cubic Ba2BiTaO6 in Fm-3m
functional: DFT-PBEsol
E_form: -2.57 eV/atom

C in Ia-3
functional: GW (G0W0@PBE)
calculated E_g^dir: 3.693 eV
observed: C (diamond, Fd-3m): smallest direct gap = 7.3 eV

CTe2 in Pa-3
functional: DFT-HSE06
calculated bandgap energy: 1.79 eV

Ag7Al in Fm-3m
functional: DFT (LDA)
near-Fermi-level density of states (DOS, window half-width ≈ 0.2 eV): 0.213 states/eV per atom

Co3CuNi2 in P3m1
functional: MACE-MPA-0 (machine-learned potential)
mean atomic volume: 11.1 Å³/atom

Fe3Co2Ni in P-3m1
functional: EAM (force field)
lowest q = 0 optical phonon frequency ν_opt (minus sign if imaginary): 136.4 cm-1

Fe5Co2Ni in R3m, +3.6% biaxial strain in the (0001) plane, other dimensions held
functional: MEAM (force field)
energy difference ΔE with respect to the unstrained lattice: 38.89 meV atom⁻¹
avg. in-plane stress (+ = tension): 13.70 GPa

K2NaUBr6 in Fm-3m
functional: DFT-PBEsol
volumetric mass density: 3.744 g cm⁻³
average nearest-neighbor distance ⟨d_NN⟩: 3.061 angstrom
cell length a: 11.32 angstrom
Br-site bond length averaged over the 2 nearest neighbours: 2.831 angstrom

SrCa2WN4 in Pmn2_1
functional: DFT-PBEsol
mean atomic volume: 17.2 Å³/atom
observed: SrCa2WN4 (Pbca): volume = 16.82 Å³/atom (diffraction)

Cr2Ru in Fd-3m, P = 4.5 GPa
functional: DFT-HSE06
near-Fermi-level density of states (DOS, window half-width ≈ 0.2 eV): 0.590 states/eV per atom

AlRuNi2C in P4/mmm
functional: DFT-PBEsol
mean atomic volume: 11.1 Å³/atom

Ge3SeTe2 in Immm
functional: DFT-r2SCAN
cell length a: 4.138 angstrom
unit-cell parameter b: 5.870 angstrom
unit-cell edge length c: 12.39 angstrom
volumetric mass density: 6.090 g cm⁻³
average nearest-neighbor distance ⟨d_NN⟩: 2.890 angstrom

Cs2PdF3Br in Amm2
functional: TASK
remark: doubtful
CBM effective mass: 3.62 mₑ

Zn4SnSiO8 in P3m1
functional: DFT-r2SCAN
calculated E_g^dir: 1.959 eV

PtAgCuAl in Pmmm, [010], [100] shear strain component = +1.5%
functional: MGGAC
calculated bandgap energy: 0.00 eV

SiO2 in P6_322
functional: HSE06+BSE
median optical transition energy E_med: 11.24 eV

NbNi3 in R-3m
functional: DFT-PBEsol
mean atomic volume: 11.9 Å³/atom
observed: NbNi3 (Pmmn): volume = 12.32 Å³/atom (diffraction)

HfCu5Au4 in C2/m
functional: DFT-r2SCAN
Hf-site bond length averaged over the 12 nearest neighbours: 2.763 angstrom

ordered Mg0.5Zn0.25Cd0.25O in P-1
functional: vdW-DF
remark: doubtful: it includes the strain energy of another functional's geometry
ΔE relative to the C2/m configuration: 5.345 meV atom⁻¹

Cd3HgZnS5 in R3m
functional: DFT-r2SCAN
mean atomic volume: 24.4 Å³/atom

ordered Cd0.5Zn0.5Se in P3m1
functional: DFT-r2SCAN
lowest q = 0 optical phonon frequency ν_opt (minus sign if imaginary): 42.44 cm-1

V11Fe in Immm
functional: PET-OMat-S (machine-learned potential)
Hill-averaged shear modulus G_H: 26.76 GPa
VRH Young's modulus: 76.47 GPa
Poisson's ratio (Hill): 0.429
aggregate compressional wave velocity V_P: 5.744 km/s
transverse sound velocity v_t of the polycrystalline aggregate: 2.026 km/s
θ_D from elastic constants: 290.9 K

Zr4PSe5 in C2/m
functional: GFN1-xTB (tight binding)
mean atomic volume: 23.7 Å³/atom

Y2ScMo9 in R-3m
functional: SevenNet-0 (machine-learned potential)
lowest q = 0 optical phonon frequency ν_opt (minus sign if imaginary): -50.49 cm-1